Task: estimate the r2SCAN+rVV10 result for C10H10Cl2N2Si (space group P-1).
Answer: silicon electric field gradient (V_zz) 7.13 ×10²¹ V/m² and EFG asymmetry parameter η at the Si site 0.73

Task: estimate the DFT-HSE06 result for DyBi2O4Br (space group P4/mmm) (remark: 4f levels left out).
Answer: theoretical E_g 2.3 eV

Q: What does DFT-HSE06 give for KEuIrH6 (space group F-43m)?
A: The theoretical direct gap E_g^dir is 2.39 eV.

Q: What does DFT-r2SCAN give for CeNpSbN2 (space group I4mm)?
A: The N(E_F) with SOC is 0.72 per eV per atom.

In the lab, Ag2CrO4 (Pnma) shows a density of 5.625 g/cm³ (298 K) and a bulk modulus of 52 GPa (powder, 295 K, X-ray diffraction in a diamond-anvil cell to 3.5 GPa).
Task: estimate the DFT-r2SCAN result for orthorhombic Ag2CrO4.
Answer: modulus of elasticity in shear 10.8 GPa, Young's modulus 30.7 GPa, Poisson ratio (ν) 0.42, volumetric mass density 5.74 g/cm3, inverse volume compressibility 64.7 GPa and A_U 1.8

Q: What does r2SCAN+rVV10 give for Y4PtTe2Se (space group P2/m)?
A: The interband part of Im ε(ω) at a photon energy of 0.5 eV is 40, the interband part of Im ε(ω) at a photon energy of 0.75 eV is 26, the interband part of Im ε(ω) at a photon energy of 1 eV is 12, the interband part of Im ε(ω) at a photon energy of 1.25 eV is 7.4, the interband part of Im ε(ω) at a photon energy of 1.5 eV is 5.1 and the interband part of Im ε(ω) at a photon energy of 2 eV is 4.8.

Task: estimate the r2SCAN with spin–orbit coupling result for Li3PaSn2Se6 (space group C2/m).
Answer: band gap E_g including spin-orbit coupling (r2SCAN) 0.71 eV

Task: estimate the r2SCAN+rVV10 result for KAuS2 (space group P4/mbm).
Answer: magnitude of the S quadrupole coupling constant 28.8 MHz and highest-frequency S NQR line 14.5 MHz

Q: What does DFT-r2SCAN give for GaBO3 (space group Pnma)?
A: The formation energy is -2.3 eV per atom.

Task: estimate the r2SCAN+rVV10 result for CuSb6O8(SO4)2 (space group P-1).
Answer: unsigned on-site spin magnetic moment (Cu, w/ SOC) 0.66 μB

Task: estimate the DFT-r2SCAN result for Y2Cu2Sn (space group Immm).
Answer: intraband plasma frequency 3.61 eV, Fermi velocity v_F (rms) 3.98 ×10⁵ m/s, resistivity–mean free path product (ρλ) 16.3 ×10⁻¹⁶ Ω m², minimum unscreened plasma frequency 3.08 eV, Drude plasma energy (maximum over directions) 4.01 eV and figure of merit ρλ along the optimal transport axis 14.2 ×10⁻¹⁶ Ω m²

Task: estimate the r2SCAN+rVV10 result for KV5Te8 (space group C2/m).
Answer: μ_0M 0.32 T and P(E_F) 94 %

Task: estimate the DFT-r2SCAN result for Li4Lu2O5 (space group Cmmm).
Answer: theoretical E_g 3.1 eV

Task: estimate the DFT-r2SCAN result for Na4Mn3TaS8 (space group R-3m).
Answer: net magnetization 0.3 μ_B/atom

Task: estimate the DFT-r2SCAN result for Y2Rh6BC (space group Fm-3m).
Answer: incompressibility 204 GPa

Q: What does DFT-r2SCAN give for Ca2LaRh2 (space group Immm)?
A: The reflection dip wavelength λ_dip is 630 nm and the reflectivity at the dip wavelength is 48 %.

Task: estimate the r2SCAN+rVV10 result for K3WO(SH)S3 (space group Pmn21).
Answer: energy separation ΔE to the next valence band 0.00 eV

Task: estimate the DFT-r2SCAN result for Y2MnRh4P3 (space group P-4m2).
Answer: average Bader charge of Y 1.79 e, average Bader charge of Mn 0.68 e, average Bader charge of Rh -0.65 e and average Bader charge of P -0.55 e

Task: estimate the DFT-r2SCAN result for PtAu6Zn10 (space group P-31m).
Answer: density of electronic states at ε_F 0.24 per eV per atom

Task: estimate the DFT-r2SCAN result for Y3Sc2Rh3 (space group Cmcm).
Answer: unscreened intraband plasma energy 2.13 eV, smallest principal Drude plasma energy ħω_p 1.65 eV, lowest bulk plasmon energy 11.18 eV, quasi-static Q_LSPR (−ε_1/ε_2) at 633 nm 0.01, percentage of solar radiation absorbed by an opaque slab 44 % and luminous transmittance T_lum for a 10 nm thin film 28 %

Q: What does DFT-r2SCAN give for La3Mg2Pd3In (space group Amm2)?
A: The density of electronic states at ε_F is 0.67 per eV per atom.

Task: estimate the DFT-r2SCAN result for Na3PaF8 (space group I4/mmm).
Answer: protactinium electric field gradient (V_zz) 0.012 ×10²¹ V/m², EFG asymmetry parameter η at the Pa site 0.00, fluorine electric field gradient (V_zz) 4.50 ×10²¹ V/m² and EFG asymmetry parameter η at the F site 0.00

Q: What does DFT-r2SCAN give for Y3Rh7Pd2 (space group R-3m)?
A: The optical absorption per unit volume of a small spherical particle in water between 400 and 700 nm is 13 μm²/μm³ and the optical absorption per unit volume of a small spherical particle in water between 700 and 1350 nm is 3.4 μm²/μm³.

Q: What does DFT-r2SCAN give for Y4ZrPd15 (space group P4/mmm)?
A: The density of electronic states at ε_F is 0.27 per eV per atom.